crystal & symmetry & system & functional & remark & result & measured \\
\hline
Ti₆C₂N (100) & P4₂/mnm & thickness t = 7.4 Å & DFT-r2SCAN & - & average DOS within approximately ±0.2 eV of the Fermi level 0.730 states/eV per atom & - \\
HfZr3S6 & C2/m & (010) surface, 21.3 Å film & r2SCAN+SOC & - & average DOS within approximately ±0.2 eV of the Fermi level 0.349 states/eV per atom & - \\
SrAl & - & (101̄0) slab, around 12 angstroms thick, outermost aluminum swapped out for gallium & DFT-HSE06 & - & average DOS within approximately ±0.2 eV of the Fermi level 0.592 states/eV per atom & - \\
RhCo₃ (0001) & P6₃/mmc & thickness t = 8.1 Å & HSE03 & doubtful: the cells may be in different spin or electronic states, so their differences needn't come from the stated change & average DOS within approximately ±0.2 eV of the Fermi level 0.394 states/eV per atom; electron spin polarization in an energy window around EF -39.14 %; largest on-site spin moment 2.252 Bohr magnetons & - \\
ScHfP2 & R-3m & (11-20) surface, 12.9 Å film & HSE12s & - & average DOS within approximately ±0.2 eV of the Fermi level 0.359 states/eV per atom & - \\
Ni & - & - & DFT-r2SCAN & - & average DOS within approximately ±0.2 eV of the Fermi level 1.282 states/eV per atom; average band velocity magnitude at EF 3.410 10⁵ m/s; electron spin polarization in an energy window around EF -78.13 %; largest on-site spin moment 0.739 Bohr magnetons & ordered moment 0.6 μB (for Ni, reduced to saturation at 0 K) \\
Ba₂Rh (112̄0) & P3̄m1 & thickness t = 11.1 Å & DFT (LDA) & - & average DOS within approximately ±0.2 eV of the Fermi level 0.740 states/eV per atom & - \\
ZrTi₂Te₄ & C2/m & - & TASK & - & average DOS within approximately ±0.2 eV of the Fermi level 0.645 states/eV per atom & - \\